Simulation summary

| compound | symmetry | system | theory | remark | result | experiment |
|---|---|---|---|---|---|---|
| rhombohedral MoTiCSi | R3m, #160 | pressure: 3 GPa | vdW-DF-cx | - | N(E) within ~0.2 eV of EF 0.775 states/eV per atom; ⟨vF⟩ 3.415 10⁵ m/s | - |
| cubic Nb-Pt compound NbPt2 | Fd-3m, #227 | - | r²SCAN | - | N(E) within ~0.2 eV of EF 1.153 states/eV per atom; G_Hill 121.7 GPa; polycrystalline Young's modulus (Hill) 315.6 GPa; second-order elastic constant C11 373.6 GPa; second-order elastic constant C12 201.7 GPa; second-order elastic constant C44 153.6 GPa | - |
| CS2 | Pbcn | at 6 GPa | LDA | - | harmonic average of the effective mass of holes over crystal directions 0.613 m₀ | - |
| cubic W | Fd-3m, #227 | - | BEEF-vdW | - | atomic volume 16.9 Å^3/atom | W (Im-3m): volume 15.85 Å³/atom (diffraction) |
| tetragonal Ta-Nb-Ni compound TaNbNi3 | P4mm, #99 | - | GGA-PBEsol | - | atomic volume 13.3 Å^3/atom | - |
| orthorhombic Ag2ZnCl4 (silver zinc chloride) | Aem2, #39 | - | GGA-PBEsol | - | ρ 4.088 g/cm³; average nearest-neighbour interatomic distance 2.347 Å; lattice parameter a 7.860 Å; unit-cell parameter b 7.514 Å; lattice parameter c 11.63 Å | - |
| tetragonal Bi3S3O2 | I4/mmm, #139 | pressure: 4 GPa | PET-OMAD-S+D3(BJ) (machine-learned potential) | - | atomic volume 18.6 Å^3/atom | Bi3S3O2 (I4/mmm) at ambient pressure: volume 20.31 Å³/atom (diffraction) |
| monoclinic C10F4N4S4 | P21/c, #14 | - | rVV10 | - | lowest zone-centre optic mode frequency (negative when imaginary) 17.03 1/cm | - |
| tetragonal Co-Ga-Al compound CoGaAl | P42/mmc, #131 | [001] axis strained uniaxially by +3% | r²SCAN | - | N(E) within ~0.2 eV of EF 0.483 states/eV per atom; strain energy 11.35 meV atom⁻¹; tension-positive uniaxial stress 8.125 GPa | - |
| orthorhombic Sr4In2Zn6Sn3Ge5 | Fmm2, #42 | (001) biaxial strain, ε = -1.5% | HSE | - | strain energy 3.939 meV atom⁻¹; mean in-plane stress (negative in compression) -1.873 GPa | - |
| monoclinic Sr2Ti3O8 (strontium titanium oxide) | C2/m, #12 | - | evGW@r2SCAN | - | computed bandgap 5.85 eV | - |
| α-cristobalite SiO2 | P41212, #92 | - | DD-RSH-CAM | - | computed lowest direct band-gap energy E_dir 10.84 eV | SiO2 (P42/mnm): optical gap 8.75 eV (single crystal, 290 K, optical absorption threshold) |
| monoclinic Ag2InGaGeO6 | C2, #5 | - | LDA | doubtful: it includes the strain energy of another functional's geometry | E_f -1.47 eV atom⁻¹ | - |
| CrCoPd6 | P4/mmm | - | GGA-PBEsol | not the ground state | second-order elastic constant C13 162.7 GPa; second-order elastic constant C33 247.1 GPa; second-order elastic constant C44 106.0 GPa; highest spin magnetic moment among all atomic sites 2.813 Bohr magnetons; Poisson's ratio (Hill) 0.329; longitudinal sound velocity vl (polycrystalline) 5.140 km/s | - |
| orthorhombic Ba2Sc2O5 (barium scandium oxide) | Pbam, #55 | pressure: 4 GPa | r²SCAN | - | median photon energy hν for optical transitions 8.775 eV | - |
| orthorhombic Al4N3P | Amm2, #38 | - | r²SCAN | - | bulk modulus K 158 GPa | - |
| monoclinic SrTaF7 (strontium tantalum fluoride) | P21/m, #11 | - | r2SCAN0 | - | computed bandgap 8.90 eV | - |
| tetragonal Cs2GeCl2At2 | I4/mmm, #139 | - | HSE | - | average electron effective mass 0.31 m₀ | - |
| Mg2AgO6Cl | R3 | - | r²SCAN | - | E_f -0.84 eV atom⁻¹ | - |
| trigonal Au-Pb-Bi compound AuPbBi | P3m1, #156 | fixed AuSnBi cell | GGA-PBEsol | - | computed bandgap 0.00 eV | - |
| monoclinic SrSnSb2O8 | C2/m, #12 | - | HSE | - | computed lowest direct band-gap energy E_dir 3.415 eV | - |
| tetragonal Ni-In compound Ni4In5 | I4/mmm, #139 | - | GGA-PBEsol | without LO-TO splitting | highest optical phonon frequency at Γ 198 1/cm | - |
| Ag5Cu3 | Amm2 | - | GGA-PBEsol | - | N(E) within ~0.2 eV of EF 0.264 states/eV per atom | - |
| orthorhombic Ca2BiPO6 | Cmc21, #36 | - | HSE | - | E_f -2.62 eV atom⁻¹ | - |
| cubic Cs2KVI6 (cesium potassium vanadium iodide) | Fm-3m, #225 | - | r²SCAN | - | degree of spin polarisation around EF 98.58 %; highest spin magnetic moment among all atomic sites 2.046 Bohr magnetons | - |
| AlB2-type PuB2 | P6/mmm, #191 | +3% uniaxial deformation along [0001], cell otherwise fixed | PET-OMat-S (machine-learned potential) | not the ground state | strain energy 7.883 meV atom⁻¹; tension-positive uniaxial stress 7.140 GPa | - |
| Be2Zn2STe3 | R3m | +3.38% shear strain between [11-20] and [0001] | LDA | - | strain energy 2.424 meV atom⁻¹; τ_shear 1.044 GPa | - |
| cubic Ba2WGaO6 (barium tungsten gallium oxide) | Fm-3m, #225 | - | optPBE-vdW | - | atomic volume 13.3 Å^3/atom | - |
| NaGaW2O8 | P-3m1 | - | GGA-PBEsol | - | n(193 nm) 1.965; optical extinction coefficient at a wavelength of 193 nm 0.630; mean long-wavelength refractive index 1.804; birefringence (ne − no) -0.057 | - |
| tetragonal PbSnCdSe3 (lead tin cadmium selenide) | I4mm, #107 | - | GGA-PBEsol | - | E_f -0.46 eV atom⁻¹ | - |
| rhombohedral MgHg2ZnS4 (magnesium mercury zinc sulfide) | R3m, #160 | - | r²SCAN | - | computed lowest direct band-gap energy E_dir 0.962 eV | - |
| Rb2MnI6 | Fm-3m | - | MS1 | - | computed bandgap 0.31 eV | - |